Calculated properties

Within HSE03, Y2NiAs2(11-20) surface (space group P63/mmc) (8.1 Å thick) is found to have an ionization potential (IP) of 3.9 eV.

Within DFT (r2SCAN), the neutral V(As) defect (next to 1 As and 3 Pt) in Pt3AuAs8 (space group R-3) (vs. pure elements, 24 atoms/cell) is found to have a defect formation enthalpy ΔHf of 2.6 eV.

The (001) surface of CaMgAuAl (space group C2/m) (7.6 Å film) was studied in hybrid DFT (HSE06), where its calculated energy gap equals 0.0 eV.

The neutral V(P) defect in Sc8P3Te3S (space group R-3m) (vs. pure elements, 30 atoms/cell) was studied in PET-MAD-S 1.6 (machine-learned potential), where its defect formation enthalpy ΔHf equals 4.2 eV.

Within hybrid DFT (HSE06), SrPdZnSn2(100) surface (space group P4/nmm) (4.5 Å thick) is found to have an electronic DOS in a window of about ±0.2 eV centered on the Fermi energy of 0.436 states/eV per atom.

Within MACE-MPA-0 (machine-learned potential), Ti3Ru4Al (space group Pmmm) is found to have a formation energy of -0.8 eV atom⁻¹.

TaNb3Co8Ga4 (space group Pm-3m) was studied in MACE-MPA-0 (machine-learned potential), where its formation energy equals -0.3 eV atom⁻¹.

Within hybrid DFT (HSE06), Sc3Zn2Ga(110) surface (space group P4/mmm) (4.7 Å thick) is found to have a workfunction of 3.8 eV.

A 2D sheet of Pt3TeS2Se3 (space group Cm) (thickness of 3 layers) was studied in HSE06+D3(BJ), where its calculated energy gap equals 0.7 eV.

A 2D sheet of Sb4S2SeTe3 (space group Cm) (thickness of 2 layers) was studied in HISS+SOC (remark: doubtful), where its ionization potential (IP) equals 6.2 eV.

Within vdW-DF3-opt2, the neutral Sb(i) defect in In4Al2P5Sb (space group P1) (vs. pure elements, 48 atoms/cell) (remark: doubtful: it includes the strain energy of another functional's geometry) is found to have a defect formation enthalpy ΔHf of 3.8 eV.

Within r²SCAN+rVV10, a neutral Cl vacancy (next to 1 Mg and 2 Mn) in MgMn2Cl6 (space group C2/m) (36-atom cell) (remark: not the ground state) is found to have a total magnetization of the cell of 39 Bohr magnetons and a largest local magnetic moment (spin contribution) of 4.506 Bohr magnetons.

Within r²SCAN+D3(BJ)-ATM, La4Se3S (space group Pm-3m) is found to have a formation energy of -2.3 eV atom⁻¹.

Within PET-OMat-S (machine-learned potential), the neutral Cl(i) defect in CsCdVCl6 (space group P312) (vs. pure elements, 27 atoms/cell) is found to have a defect formation enthalpy ΔHf of -0.4 eV.

Within DFT (r2SCAN), ω-titanium is found to have an electronic DOS in a window of about ±0.2 eV centered on the Fermi energy of 0.839 states/eV per atom and an avg. Fermi velocity vF of 2.239 10⁵ m/s.

Within DFT-PBEsol, Rh5Cu(110) surface (space group P4/mmm) (7.6 Å thick) is found to have an electronic DOS in a window of about ±0.2 eV centered on the Fermi energy of 1.760 states/eV per atom.

bromine monochloride (space group Cmcm) was studied in vdW-DF, where its volume per atom equals 33 Å³ per atom.

Within hybrid DFT (HSE06), the neutral V(P) defect (site 2 of 6) in GaAl6P6As (space group R3m) (42-atom host supercell) is found to have a calculated occupied-unoccupied gap of 0.000 eV.

A (100) film of Y2Pd2In (about 8 Å thick, with Cu for the outermost Pd) was studied in DFT (LDA), where its workfunction equals 2.9 eV.

wolframite-type magnesium molybdate(110) surface (3.6 Å thick) was studied in hybrid DFT (HSE06), where its calculated energy gap equals 5.3 eV. Measurements on bulk MgMoO4 (C2/m) find a band gap of 4.97 eV (single crystal, optical absorption edge).

Within DFT (r2SCAN), GeSnSiC3 (space group P1) is found to have a formation energy of 0.6 eV atom⁻¹.

The (110) surface of CoPd2Al3 (space group P4/mmm) (6.2 Å film) was studied in DFT-PBEsol, where its magnetic moment equals 0.1 μB per atom.

Within DFT-PBEsol, a (010) film of YPd6Zn5 (about 12 Å thick ({110} on the underlying tetragonal axes), with Li for the outermost Pd) is found to have an electronic DOS in a window of about ±0.2 eV centered on the Fermi energy of 0.469 states/eV per atom.

MgLaGa2Al(100) surface (space group I-4m2) (10.8 Å thick) was studied in MACE-MPA-0 (machine-learned potential), where its γ_surf equals 1.0 J/m^2.

Within r²SCAN+SOC, the Cl(Se) defect in Rh2AgSe4 (space group I41/amd) (1 in every 16 substituted) (remark: doubtful: it includes the strain energy of another functional's geometry) is found to have an energy of substitution of -0.4 eV.

The Te(Se) defect in tetragonal copper cadmium germanium selenide (1 in every 16 substituted) was studied in hybrid DFT (HSE06), where its calculated widest gap in the density of states around EF equals 0.859 eV and its calculated occupied-unoccupied gap equals 0.859 eV. Experimentally, undoped Cu2CdGeSe4 (α, stannite type, I-42m) has a band gap of 1.2 eV.

HfAuAl(11-20) surface (space group P-6m2) (11.0 Å thick) was studied in MS1, where its electronic DOS in a window of about ±0.2 eV centered on the Fermi energy equals 0.709 states/eV per atom.

Mg substituting for Ag in Pt6AgIn (space group P4/mmm) (1 in 4) was studied in DFT-PBEsol, where its electronic DOS in a window of about ±0.4 eV centered on the Fermi energy equals 0.812 states/eV per atom.

Within DFT (r2SCAN), the Ge(B) defect in rubidium tetracyanoborate (space group I41/a) (1 in every 4 substituted) (remark: doubtful: the cell's symmetry or starting geometry may have kept it from a lower structure) is found to have a largest local magnetic moment (spin contribution) of 0.076 Bohr magnetons.

Within HSE12, a neutral Al vacancy (next to 3 As and 1 Sb) in Al6PAs4Sb (space group Pm) (24-atom cell) is found to have a calculated occupied-unoccupied gap of 0.000 eV.

A 2D sheet of IrCo3Te8 (space group C2/m) (thickness of 2 layers) was studied in rVV10, where its electronic DOS in a window of about ±0.2 eV centered on the Fermi energy equals 0.621 states/eV per atom.

Within N12, La2Co2O5 (space group C2/c) is found to have a magnetic moment of 0.4 μB per atom.